First-principles data

When orthorhombic As₂O₅ is calculated with HSE06+D3, the lattice parameter along the a axis is 4.621 angstrom, the lattice parameter b is 8.402 angstrom and the c is 8.631 angstrom. Experiment gives it a = 4.626, b = 8.45, c = 8.646 Å (diffraction, on the paper's own axes). We ran B3LYP on Heusler Pd2TiSn in Fm-3m and found that its lattice parameter along the a axis is 6.501 angstrom. In the lab, it shows a = 6.335 Å (cubic MnCu2Al-type full Heusler, 300 K, powder XRD). We ran SCAN on Ag₃VO₄ in #15 and found that its lattice parameter along the a axis is 10.029 angstrom, its lattice parameter b is 4.985 angstrom, its c is 10.159 angstrom and its interaxial angle β is 115.69 degrees. In experiments on it, a = 10.176, b = 4.978, c = 10.214 Å (single crystal, 100 K, single-crystal X-ray diffraction, on the paper's own axes). We ran r2SCAN-L on vacancy-ordered double perovskite Cs₂TeI₆ and found that its lattice parameter along the a axis is 11.855 angstrom. In the lab, Cs2TeI6 (Fm-3m) shows a = 11.72 Å (cubic).